DFT results

SrHgAs (strontium mercury arsenide) [P$\bar{6}$m2] by DFT-r2SCAN => mass density 7.300 g/cm³, ⟨d$_{NN}$⟩ 2.951 Å, cell parameter a 4.658 Å, lattice parameter c 4.395 Å, average of the 3 shortest interatomic distances from the Hg site 2.689 Å
CuSiO$_{3}$ (copper metasilicate) [Pmma], under biaxial strain of -1.6% in the (001) plane by r²SCAN+D3(BJ) (remark: not the ground state; doubtful) => average electron effective mass 2.22 m₀
C5H8O3S2 [P21/c], at 2 GPa by rVV10 => mean atomic volume 9.5 Å³ per atom; vs experiment: C5H8O3S2 (P21/c) at ambient pressure: volume = 11.37 Å³/atom (150 K, diffraction)
Ti4NiGaN2 [P-6m2] by PET-OMat-S (machine-learned potential) (remark: without LO-TO splitting) => highest Γ-point phonon frequency 586 cm^-1
MgV$_{2}$S$_{4}$ (magnesium vanadium sulfide) [Fd$\bar{3}$m], UUDD spin arrangement by DFT-r2SCAN => total magnetic moment per atom 0.00 Bohr magnetons per atom
intermetallic TiNbPd$_{4}$ [C2/m] by AM05 (remark: doubtful: it includes the strain energy of another functional's geometry) => E$_{form}$ -0.53 eV/atom
ordered Sr$_{0.5}$Ca$_{0.5}$PtO$_{3}$ [C2/m] by DFT-HSE06 (remark: doubtful) => hole effective mass m$_{h}$* harmonically averaged over directions 2.265 m₀
NiAg3 [P4/nmm] by WC => total magnetic moment per atom 0.10 Bohr magnetons per atom
VRh [P4/mmm] by DFT-r2SCAN => DOS within ~0.2 eV of E$_{F}$ 0.998 states/eV per atom, average Fermi velocity 4.665 10⁵ m/s
intermetallic ScAgNiGa [P6$_{3}$mc] by DFT-PBEsol => mean atomic volume 16.0 Å³ per atom
ordered Zn$_{0.25}$Cd$_{0.75}$Se$_{0.25}$Te$_{0.75}$ [Amm2] by r²SCANh => computed energy band gap 1.56 eV
LaLuO$_{3}$ (lanthanum lutetium oxide) [P3m1], under biaxial strain of +0.8% in the (11$\bar{2}$0) plane by PET-OMat-S (machine-learned potential) => mean atomic volume 14.8 Å³ per atom